Crystal; Space group; System; Theory; Remark; Result; measured
Ga2La5Sn; I4/mcm; -; PET-OMat-S (machine-learned potential); -; "elastic tensor component C44 18.74 GPa; Poisson's ratio (Hill) 0.332; v_L (polycrystal) 3.045 km/s; v_t (polycrystal) 1.528 km/s; Debye temperature Θ_D from the average sound velocity 162.5 K"; -
C7H8Se; P21; -; DD-r²SCANH; -; calculated VBM–CBM gap 5.78 eV; -
PtS10Sn2Ta2; P-3m1; -; rev-vdW-DF2; -; "density 5.961 g cm⁻³; average nearest-neighbour interatomic distance 2.503 angstrom; lattice constant a 3.531 angstrom; c-axis length 28.76 angstrom; average Ta-site bond length (6 nearest neighbors) 2.509 angstrom"; -
CGe; P3m1; -3% (0001) biaxial strain, out-of-plane dimension fixed; GFN1-xTB (tight binding); doubtful: it relaxed to a cell whose proportions differ from the given one's by over 8%; "density of states within about 0.2 eV of the Fermi energy 0.201 states/eV per atom; E_strained − E_unstrained 29.90 meV per atom; mean in-plane normal stress in the tension-positive convention -12.97 GPa"; -
AlGaPt2Zr2; P-6m2; -; r2SCAN; -; formation enthalpy -1.02 eV per atom; -
AsC2GaMn4; P-6m2; spin-unpolarized; PBEsol; -; volume 10.7 Å³/atom; -
As3GaPSb3; Cm; -; PET-OMAD-S (machine-learned potential); -; formation enthalpy 0.09 eV per atom; -
Cu3FeZr4; Pmmm; -; MACE-MPA-0 (machine-learned potential); -; "G_VRH 39.23 GPa; E_Hill 105.7 GPa; Poisson's ratio (Hill) 0.348; v_L (polycrystal) 4.762 km/s; v_t (polycrystal) 2.301 km/s; Debye temperature Θ_D from the average sound velocity 298.7 K"; -
SSeTi; -; 2D form; GFN1-xTB (tight binding); -; min. optical phonon freq. at Γ (imag. as negative) 135.3 cm-1; -
Pd2Si; I4/mmm; -; PBEsol; -; volume 13.8 Å³/atom; Pd2Si (P-62m): volume = 13.94 Å³/atom (diffraction)
CoAlSn; Pnma; -; optPBE-vdW; -; density of states within about 0.4 eV of the Fermi energy 0.569 states/eV per atom; -
Pd2Se3; R-3m; fixed Pd2Te3 cell; SG4; -; density of states within about 0.2 eV of the Fermi energy 0.417 states/eV per atom; -
C5H5BO4; P21/c; +2.4% (001) biaxial strain; rVV10; -; "harmonic average of the effective mass of holes over crystal directions 2.548 m_e; E_strained − E_unstrained 1.139 meV per atom; mean in-plane normal stress in the tension-positive convention 0.733 GPa"; -
VTi2Si3C6; P3m1; at 8 GPa; PBEsol; -; calculated VBM–CBM gap 0.00 eV; -
Ag2S4SnZn; I222; -; PET-OMAD-S (machine-learned potential); doubtful: it relaxed to a cell whose proportions differ from the given one's by over 8%; formation enthalpy -0.34 eV per atom; -
CSe2; Pbcn; -; rVV10; doubtful; m_e* 0.96 m_e; -